DFT results

Within HSE06 with spin-orbit coupling, Li<sub>2</sub>SiO<sub>3</sub> (Cmc2<sub>1</sub>) (structure from r2SCAN relaxation) is found to have a theoretical smallest direct band-gap energy E<sub>g</sub>,dir of 7.50 eV.

Within r²SCAN, HoVO<sub>4</sub> (I4<sub>1</sub>/amd) (remark: 4f levels left out) is found to have a theoretical smallest direct band-gap energy E<sub>g</sub>,dir of 3.33 eV. In experiments on it, the band gap is 3.79 eV (optical absorption).